First-principles data

Formula  Symmetry  measured  Theory  Mean atomic volume [A^3/atom]
ErZrIr6  P4/mmm, no. 123  -  r2SCAN  16
MgZr3O  Pm-3m, no. 221  -  r2SCAN  18
DyScRu4Si2C2  Amm2  -  r2SCAN  14
Ti5CuSn3  P63/mcm, no. 193  -  r2SCAN+rVV10  18
ZrAl3  P63/mmc, no. 194  ZrAl3 (I4/mmm): volume 17.34 Å³/atom (diffraction)  r2SCAN  17